{"formula": "AlCu2Ag", "sg": "P3m1, No. 156", "xc": "SevenNet-l3i5 (machine-learned potential)", "elastic constant C11 [GPa]": 173.3, "elastic constant C12 [GPa]": 105.2, "elastic constant C13 [GPa]": 91.55, "elastic constant C33 [GPa]": 152.8, "elastic constant C44 [GPa]": 10.65}
{"formula": "GaAl3AsSb3", "sg": "Cm", "xc": "DFT-PBEsol", "mean atomic volume [A^3/atom]": 27.5}
{"formula": "NiTiGeSi", "sg": "Pmn2_1, No. 31", "xc": "DFT-PBEsol", "mean atomic volume [A^3/atom]": 13.4}
{"formula": "Pb2MnHfSi2", "sg": "C2/m, No. 12", "xc": "DFT-PBEsol", "magnetic moment [Bohr magnetons per atom]": 0.56}
{"formula": "Ti", "sg": "P6/mmm, No. 191", "xc": "DFT-PBEsol", "mass per unit volume [g/cm3]": 4.849, "mean nearest-neighbour (NN) spacing [Å]": 2.667, "a [Å]": 4.507, "c [Å]": 2.795, "shortest interatomic distance involving Ti [Å]": 2.602, "experiment": "a = 4.598 Å; Ti (hexagonal, P63/mmc): density 4.54 g/cm³"}
{"formula": "La2YLuO6", "sg": "Pm", "xc": "DFT-PBEsol", "ΔEf [eV atom⁻¹]": -3.57}
{"formula": "AlYO3", "sg": "I4/mcm, No. 140", "xc": "DFT-PBEsol", "remark": "doubtful", "mh* (harmonic average over directions) [m₀]": 0.961}
{"formula": "Cd2ZnF2Br4", "sg": "Pmmm, No. 47", "xc": "DFT-r2SCAN", "ΔEf [eV atom⁻¹]": -1.43}
{"formula": "CuTa", "sg": "R-3m, No. 166", "xc": "MACE-MPA-0 (machine-learned potential)", "lowest q = 0 optical phonon frequency ν_opt (minus sign if imaginary) [cm-1]": 84.24}
{"formula": "Mo3TaS7Te", "sg": "Cm, No. 8", "xc": "PBE+D3(BJ)", "mean atomic volume [A^3/atom]": 18.5}
{"formula": "Ti6CN5", "sg": "P2/m, No. 10", "case": "+2.4% (001) biaxial strain", "xc": "GFN1-xTB (tight binding)", "E_strained − E_unstrained [meV per atom]": 14.14, "average in-plane stress (σxx + σyy)/2 (tensile > 0) [GPa]": 9.014}
{"formula": "Mn2Ni2N", "sg": "Cmmm", "xc": "DFT-PBE", "distance from Ni to its farthest first-shell neighbor [Å]": 1.931}